[r2SCAN meta-GGA] NaH (Fm-3m), Sn substituting for Na, 1 in 16: net spin moment of the cell = 0.999 μB, largest spin moment on one atom = 0.229 μB
[DFT-LDA] CaCu5-type LaNi5: net moment = 0.2 μB/atom
[DFT-LDA] ZrCl (R-3m), freestanding sheet, number of layers: 3: work function = 4.1 eV
[DFT (PBEsol)] CaAl2Si2 (P-3m1): lattice constant a = 4.128 Å, lattice constant c = 6.967 Å, density = 2.426 g/cm³, mean distance to the nearest neighbour = 2.598 Å, shortest distance between two atoms = 2.499 Å; vs experiment: a = 4.137, c = 7.131 Å (trigonal CaAl2Si2-type, 298 K, single crystal X-ray diffraction)
[DFT (PBEsol)] Ni3Fe, thin film exposing the (111) face, approximately 8 Å thick (remark: doubtful): spin polarisation near the Fermi level = -64.18 %
[HSE06@PBE] ZnSnO3 (100) surface (C2/m), 12.6 Å thin film: calculated smallest direct gap = 2.239 eV; vs experiment: bulk ZnSnO3 (R-3): optical gap 3.7 eV (at an unstated temperature, by optical absorption)
[HSE06@PBE] InAl5As6 (P3m1): calculated widest gap near the Fermi level = 1.612 eV, calculated gap between filled and empty levels = 1.612 eV
[DFT (PBEsol)] BaYCu2O5 (P4/mmm), Co incorporated on the Cu sublattice (Co_Cu), substitution level 1/8 (remark: doubtful: it includes the strain energy of another functional's geometry): substitution energy = -1.5 eV
[DFT-LDA] Cd3Br5Cl (Cm): energy of formation = -1.4 eV/atom
[DFT (PBE)] laffittite (AgHgAsS3), neutral Ag-site vacancy (V_Ag), cell size N_atoms = 36: net spin moment of the cell = 0.988 μB, largest spin moment on one atom = 0.192 μB
[WC] LiTaO3 (R-3c): volume = 11 Å³/atom; vs experiment: LiTaO3 (R3c): volume 10.57 Å³/atom (293 K, diffraction)
[PBEsol+D3(BJ)] diamond (C), substitutional Si (Si_C), substitution level 1/54 (remark: doubtful: it includes the strain energy of another functional's geometry): substitution energy = 4.4 eV